DFT results

DFT (PBEsol) predicts that Ti6AlGeH2 [#225] has an enthalpy of formation of -0.47 eV/atom.
vdW-DF3-opt2 gives Hg2TiI6 [#2] an enthalpy of formation of -0.46 eV/atom.
HSE06 hybrid DFT gives YCu2BS4 [#121] a total magnetic moment per atom of 0.00 μB/atom.
r2SCAN meta-GGA gives HfNbIr2Si2 [#31] a total magnetic moment per atom of 0.00 μB/atom.
r²SCAN+rVV10 predicts that LuSCl [#186] has an enthalpy of formation of -2.38 eV/atom.
DFT (PBE) gives VMnSi4 [#123] (non-spin-polarized) an enthalpy of formation of -0.37 eV/atom.
DFT (PBE) predicts that MgCrO4 [#152] has an atomic volume of 19.5 A^3/atom. In experiments on MgCrO4 (Cmcm), the volume is 11.78 Å³/atom (diffraction).
r²SCAN+rVV10 predicts that K2NaInBi2 [#26] has a K_0 of 23 GPa.
HSE06 hybrid DFT gives KAgSe [#129] a theoretical direct gap E_g^dir of 1.37 eV, a theoretical density of 4.72 g/cm³ and an E_hull (compound itself excluded from the hull) of 25 meV atom⁻¹. Measurements on it find a density of 4.84 g/cm³ (PbFCl type, X-ray density, X-ray diffraction).
HSE06 hybrid DFT predicts that HgHfF6 [#132] has a theoretical direct gap E_g^dir of 5.62 eV, a theoretical density of 7.23 g/cm³ and an E_hull (compound itself excluded from the hull) of 43 meV atom⁻¹.
r²SCAN+rVV10 gives CsAgSiCl6 [P-1] a theoretical density of 3.17 g/cm³, an E_hull (compound itself excluded from the hull) of 17 meV atom⁻¹ and a crystal binding energy relative to isolated atoms of 3.34 eV/atom.
r2SCAN meta-GGA gives TiNbN2 [#141] a shear modulus of 169 GPa and a Young's modulus of 430 GPa.
r²SCAN+D4 predicts that SbBO2F2 [#9] has an atomic volume of 12.2 A^3/atom.
r2SCAN meta-GGA gives CaTiO3 [#227] an enthalpy of formation of -3.06 eV/atom. Measurements on CaTiO3 (perovskite, Pnma) find a formation enthalpy of -1658.5 kJ/mol (298 K).
r²SCAN+rVV10 gives KTl(CO3)2 [#148] a K_0 of 54 GPa.
HSE06 hybrid DFT gives NaCu3S2 [#12] a theoretical band gap of 1.20 eV.